First-principles data

| Crystal | Symmetry | Case | Method | Remark | VBM depth below vacuum [eV] | observed |
|---|---|---|---|---|---|---|
| Ge2SnF8 | - | neutral F-site vacancy (site 1 of 3) in a sheet, supercell of 33 atoms | DFT-r2SCAN | doubtful | 6.18 | - |
| NaFeO6I | P312 | (11-20)-oriented surface, 10.0 Å slab | HISS | - | 9.30 | - |
| AsSe2 | C2/m | sheet, 3 layers | mTASK | - | 4.76 | - |
| InGaPSb | Pmm2 | (100) surface, 18.9 Å film | r2SCAN+rVV10 | - | 4.64 | - |
| BiF2Cl | Cmcm | (001)-oriented surface, 3.6 Å slab | DFT-r2SCAN | - | 8.31 | - |
| Ga4NP3 | P3m1 | (11-20) surface, 5.5 Å film | DFT-r2SCAN | - | 5.75 | - |
| antimony oxysulfide | Cmc2_1 | (110)-oriented surface, 14.8 Å slab | DFT-PBEsol | - | 5.66 | - |
| SnPtS2Se2 | C2/m | isolated sheet, 1L | DFT (LDA) | doubtful | 5.76 | - |
| aluminum antimonide | P4_2/mnm | (100)-oriented surface, 18.7 Å slab | HISS+SOC | - | 5.56 | AlSb (phase not stated): ionisation energy = 5.22 eV (photothreshold) |
| strontium trisulfide | - | (100)-oriented film, thickness of about 13 Å, with substitution of the outermost S by Te | DFT (LDA) | - | 5.42 | - |
| Al2SiTe | I-42d | (110) surface, 18.9 Å film | DFT-PBEsol | - | 4.93 | - |
| HfSn2S3Se3 | R3 | isolated sheet, 3-layer-thick film | r2SCAN+D3(BJ)-ATM | doubtful | 6.11 | - |
| YCuO3 | Pnma | (100)-oriented surface, 12.4 Å slab | DFT-PBEsol | - | 5.88 | - |
| TiS2I2 | - | Hf substituting for Ti in a sheet, 1 in 8 | DFT (LDA) | - | 6.09 | - |
| SrNi2ZnF8 | Cmmm | (010) surface, 10.5 Å film | WC | - | 5.59 | - |
| ceria (CeO2) | Fm-3m | (111) surface, 12.5 Å film | r2SCAN+SOC | - | 6.55 | CeO2 (Fm-3m): ionisation energy = 7.7 eV (film, (111) face, photoelectron spectroscopy) |